crystal, space group, system, expt., method, remark, result
Ba2LaNbO6, C2/m, +1% uniaxial strain along [010], unstrained Ba2LaNbO6 (C2/m): static permittivity = 45 (Hakki-Coleman resonator), r2SCAN+D3(BJ), -, static dielectric constant ε0 47.8
In2Ga2As3Sb, "P3m1, #156", "biaxial ε∥ = +1%, (0001) plane", -, DFT-PBEsol, -, "strain energy per atom 1.927 meV/atom; average in-plane normal stress (+ tensile, − compressive) 1.122 GPa"
NaCd2ScSe3S, "Cm, #8", -, -, DFT-r2SCAN, -, electron effective mass 0.32 m_e
BSe, "R-3m, #166", -, -, r2SCAN+D3(BJ), without LO-TO splitting, highest Γ-point phonon frequency 1044 cm^-1
SrLa2S2F4, "I4/mmm, #139", "(001) biaxial strain, ε∥ = +1%, ε⊥ = 0", -, evGW@r2SCAN, -, "calculated direct gap Eg,dir 4.526 eV"
Li2PbGeS3Se, "Cm, #8", "biaxial ε∥ = +2%, (010) plane", -, DFT-r2SCAN, -, unit cell dimension a 8.171 Å; unit-cell edge length b 9.125 Å; lattice constant c 6.260 Å; mass density 4.347 g/cm^3; mean distance to the closest neighbouring atom 2.377 Å; distance from lithium to the closest atom in its first coordination shell 2.437 Å
YZn2GaAl, "Imm2, #44", -, -, DFT (LDA), -, average DOS within approximately ±0.2 eV of the Fermi level 0.186 states/eV per atom
Au4Zn2Al, "I4/mmm, #139", -, -, optB86b-vdW, -, cell volume per atom 17.2 A^3/atom